- ordered Ta₀.₅Nb₀.₅N [P6̄], Hf on the Ta site (3-fold site), 1 out of 9: GGA-PBE DOS within ~0.4 eV of EF 0.107 states/eV per atom
- BaBiO₂Cl [Cmcm]: MACE-MPA-0 (machine-learned potential) enthalpy of formation -2.15 eV/atom
- orthorhombic ZnGeN₂ (100) surface, film 5.4 angstroms in thickness: GGA-PBE ionization potential (IP) 5.70 eV
- Li2TaNbO6 [R-3]: SevenNet-l3i5+D3(BJ) (machine-learned potential) lowest zone-centre optic mode frequency (negative when imaginary) -81.18 cm-1
- ordered BiSbS₀.₅Te₀.₅Se₂ [Pm], free-standing 2D crystal, 1-layer-thick film: HSE06@PBE computed minimum direct band gap 1.479 eV
- ordered In₀.₆Ga₀.₄P₀.₆As₀.₄ (112̄0) surface [R3m], film 6.1 angstroms in thickness: GGA-PBEsol E_vac − E_CBM 4.74 eV
- BN [P6̄m2], neutral B-site vacancy (site 1 of 2), 36 atoms/cell: r²SCAN net μ_spin per cell 3 μ_B, maximum atom-resolved spin moment 0.595 μ_B
- ordered TiSi₀.₇₅Ge₀.₂₅ [Fmmm], neutral Ge-site vacancy, 32 atoms/cell: GGA-PBE average nearest-neighbor outward relaxation at the defect site -0.055 Å, maximum host-atom displacement Δr_max 0.102 Å
- CdSc2O4 [R3m]: RPBE computed largest eigenvalue gap in the neighborhood of the Fermi level 3.151 eV, computed electronic gap between occupied and empty levels 3.151 eV
- ordered Sn₀.₅Si₀.₂₅Ge₀.₂₅O₂ [Immm]: HSE (remark: doubtful: it includes the strain energy of another functional's geometry) mixing enthalpy with respect to Immm SnGeO₄ and Immm SnSiO₄ -8.686 meV/atom
- Ba₂OS (112̄0) surface [P3m1], film 6.9 angstroms in thickness: GGA-PBE ionization potential (IP) 3.79 eV
- diamond-cubic Ge [Fd3̄m], P at a substitutional site, 1 out of 32: GGA-PBEsol lattice parameter a 5.688 Å, mean dopant–neighbour distance over the 4 closest atoms 2.428 Å, per-atom volume change ΔV/V0 0.019 %
- LiAgCl2 [R3m], Te substituting for Cl (next to 1 Ag and 3 Li), 1 in 14: GGA-PBEsol computed largest eigenvalue gap in the neighborhood of the Fermi level 1.881 eV, computed electronic gap between occupied and empty levels 0.000 eV
- ordered Cd₀.₅Hg₀.₅Te (112̄0) surface [R3m], film 4.7 angstroms in thickness: HSE ionization potential (IP) 5.70 eV
- zinc blende AlAs [F4̄3m]: GGA-PBEsol average volume per atom 22.9 Å³/atom; vs experiment: volume 22.67 Å³/atom (diffraction)
- NbMoSe4 [Cm], sheet, 1 layer: PBE+D3(BJ) workfunction 5.45 eV
- In2GaAl3P6 [Cm]: GFN1-xTB (tight binding) average volume per atom 23.0 Å³/atom
- TiTaGe₂Si₂ (100) surface [C2], film 6.4 angstroms in thickness: r²SCAN workfunction 4.28 eV
- CeCu₂Ge₂ [I4/mmm]: GGA-PBEsol (remark: doubtful) DOS within ~0.2 eV of EF 1.204 states/eV per atom, spin polarization around the Fermi energy 64.22 %
- ordered MoS₀.₅Se₀.₇₅Te₀.₇₅ [P3m1], neutral S-site vacancy (site 2 of 2), 36 atoms/cell: r2SCAN+rVV10 (remark: doubtful) net μ_spin per cell 0.146 μ_B, maximum atom-resolved spin moment 0.044 μ_B
- ZrSnSe₂Te₂ [Pm]: PBE+D3(BJ) average volume per atom 28.6 Å³/atom
- YScAl3N5 [Cm]: revTPSS (remark: doubtful: it includes the strain energy of another functional's geometry) enthalpy of formation -1.34 eV/atom
- 4H-SnSe₂ [P6₃mc]: PBE+D3(BJ) lattice parameter a 3.839 Å, unit-cell parameter c 12.02 Å, theoretical density 5.990 g/cm^3, mean nearest-neighbour distance 2.732 Å, average spacing between adjacent layers 6.009 Å; vs experiment: SnSe2 (trigonal, P-3m1): density 6.01 g/cm³
- Ni₂Cu₅ [C2/m]: MEAM (force field) average volume per atom 11.5 Å³/atom